With PBE+U, we obtain for EuGa2Te4 (Cccm) an enthalpy of formation of -0.97 eV per atom.
With DFT-PBEsol, we obtain for WRuIrCo (Pmmm) (constrained to the NbRuIrCo lattice) a density of states N(E) averaged over approximately E_F ± 0.2 eV of 0.556 states/eV per atom, a Fermi velocity averaged over the Fermi surface of 4.517 10⁵ m/s and a highest spin moment of any atom of 0.000 μB.
Calculations on IrPd2NiGe2 (P-4m2) (+0.8% [001] uniaxial strain) with PET-MAD-S 1.6 (machine-learned potential) yield an E(ε) − E(0) of 0.743 meV/atom and a uniaxial stress σ (positive in tension) of 1.947 GPa.
With DFT-r2SCAN, we obtain for GaAl3Se6 (Cm) a mean first-shell distance ⟨R⟩ for the Se site of 2.510 Å.
With DFT-PBEsol, we obtain for vacancy-ordered double perovskite Cs2SnCl6 (Fm-3m) (at 0.5 GPa) an average volume per atom of 29.7 Å³ per atom. In the lab, Cs2SnCl6 (Fm-3m) at ambient pressure shows a volume of 30.77 Å³/atom (diffraction).
With rev-vdW-DF2, we obtain for Sn3C2Ge (P3m1) an enthalpy of formation of 0.73 eV per atom.
With GFN1-xTB (tight binding), we obtain for W4SSe7 (P3m1) (biaxial ε_∥ = -2.4%, (0001) plane) an average volume per atom of 17.8 Å³ per atom.
With DFT-PBE, we obtain for Na6MgO4 (P63mc) an enthalpy of formation of -1.46 eV per atom.
With GW (G₀W₀@PBE), we obtain for Sr2HfZrO6 (P4/mmm) a calculated bandgap energy of 5.04 eV.
Calculations on Cu2OSe (P-4m2) with DFT-PBE yield a bulk modulus K of 92 GPa.
With DFT-PBE, we obtain for Ni (Im-3m) a density of states N(E) averaged over approximately E_F ± 0.2 eV of 1.625 states/eV per atom, a Fermi velocity averaged over the Fermi surface of 2.775 10⁵ m/s, a spin polarisation in the vicinity of the Fermi level of -56.28 % and a highest spin moment of any atom of 0.552 μB. Experimentally, Ni (Fm-3m) has an ordered moment of 0.62 μB (for Ni, neutron scattering).
With DFT-PBE, we obtain for Pr2Mn3Ge2 (Pmma) an enthalpy of formation of -0.26 eV per atom.